Simulation summary

Calculations on TiOsAl₂ (space group F4̄3m) with BEEF-vdW yield a volume of 15 Å^3/atom.

Calculations on LiYS₂ (space group R3̄m) with DFT (PBEsol) yield a lowest optical phonon frequency at Γ (imaginary shown as negative) of 168.6 cm-1 and a lattice thermal conductivity in the c direction at 300 K of 1.635 W m⁻¹ K⁻¹.

With PET-OMat-S+D3(BJ) (machine-learned potential), we obtain for BeMgSn₂P₄ (space group I4̄2m) a lowest optical phonon frequency at Γ (imaginary shown as negative) of 94.39 cm-1.

With MACE-MPA-0 (machine-learned potential), we obtain for WAlS4 (space group Cmmm) (+3.6% shear strain between [100] and [001]) an elastic strain energy of 4.287 meV atom⁻¹ and a τ_shear of 1.988 GPa.

Calculations on La₂CCl₂ (space group P3̄m1) (keeping the Gd₂CCl₂ lattice) with HSE06+D3(BJ) yield a theoretical minimum vertical band gap of 0.735 eV.

With QSGW, we obtain for MgZnO₂ (space group P4̄m2) (3 GPa) a theoretical minimum vertical band gap of 5.652 eV. Measurements on MgZnO2 (alloy, P63mc) find a band gap of 4.5 eV (film).

Calculations on Bi₂WO₆ (space group Aea2) (2 GPa) with PET-OMat-S (machine-learned potential) yield a volume of 14 Å^3/atom. Experiment gives Bi2WO6 (Pca21) at ambient pressure a volume of 13.55 Å³/atom (diffraction).

With MACE-MPA-0 (machine-learned potential), we obtain for Zr4AuInN2 (space group P-6m2) a bulk elastic modulus of 148 GPa.